MACE-MPA-0+D3(BJ) (machine-learned potential) predicts that trigonal ordered Ga$_{0.5}$Al$_{0.5}$Se$_{0.5}$S$_{0.5}$ [P-3m1] has a bulk modulus K of 37 GPa.
DFT-PBEsol gives trigonal Cu$_{2}$Pt$_{3}$ [P-3m1] a bulk modulus K of 240 GPa.
DFT-r2SCAN gives tetragonal Br$_{4}$LiMnNa [I-4] a bulk modulus K of 8 GPa.
DFT-PBEsol gives tetragonal MoNbO$_{4}$ [I-4m2] a bulk modulus K of 207 GPa.
PET-OMat-S (machine-learned potential) gives rhombohedral Cl$_{6}$NaTl$_{2}$Y [R-3] a bulk modulus K of 16 GPa.
DFT-PBEsol gives tetragonal Al$_{2}$SiTe [I-42d] a bulk modulus K of 57 GPa.
PET-OMat-S (machine-learned potential) gives triclinic FeNi$_{2}$PdPt [P1] a bulk modulus K of 160 GPa.
DFT-PBEsol predicts that trigonal Na$_{6}$OTe$_{2}$ [P-3m1] has a bulk modulus K of 26 GPa.
MACE-MPA-0 (machine-learned potential) predicts that AlB2-type tungsten diboride has a bulk modulus K of 259 GPa. When WB2 (P63/mmc) is measured, the bulk modulus is 349 GPa (powder, ultrasonic).
DFT-PBEsol gives inverse perovskite Ba$_{3}$OPb [Pm-3m] a bulk modulus K of 39 GPa.
MACE-MPA-0 (machine-learned potential) gives monoclinic Cu$_{6}$Ni$_{5}$ [C2/m] a bulk modulus K of 154 GPa.
PET-OMAD-S (machine-learned potential) gives ZrIrGa2 [Cmcm] a bulk modulus K of 151 GPa.
EAM (force field) gives monoclinic Co$_{3}$FeTi$_{12}$ [C2/m] a bulk modulus K of 121 GPa.
SevenNet-0 (machine-learned potential) predicts that monoclinic IrK$_{2}$O$_{4}$ [C2/m] has a bulk modulus K of 47 GPa.
DFT-PBEsol predicts that orthorhombic AgSr$_{4}$ [Fmmm] has a bulk modulus K of 17 GPa.
SevenNet-0 (machine-learned potential) predicts that rhombohedral AsP$_{3}$Sc$_{8}$Se$_{4}$ [R-3m] has a bulk modulus K of 82 GPa.
MACE-MPA-0 (machine-learned potential) gives orthorhombic Ge$_{4}$HfMn$_{3}$Zr [Fmm2] a bulk modulus K of 118 GPa.
DFT-PBEsol gives Ag3Zn3Al [P63/m] a bulk modulus K of 111 GPa.
rVV10 gives trigonal Hf$_{4}$S$_{3}$Se$_{7}$Sn [P3m1] a bulk modulus K of 36 GPa.
DFT-PBEsol gives monoclinic BiSc$_{6}$Se$_{3}$ [P2$_{1}$/m] a bulk modulus K of 70 GPa.
DFT-PBEsol predicts that HfZrCuSi4 [Cmcm] has a bulk modulus K of 142 GPa.
PET-OMat-S (machine-learned potential) predicts that rhombohedral AgCo$_{3}$Cu$_{3}$ [R3m] has a bulk modulus K of 150 GPa.
MACE-MPA-0 (machine-learned potential) predicts that monoclinic Co$_{2}$Cu$_{4}$Ni$_{5}$ [Cm] has a bulk modulus K of 172 GPa.
MACE-MPA-0 (machine-learned potential) gives TiTaO4 [P21/c] a bulk modulus K of 191 GPa.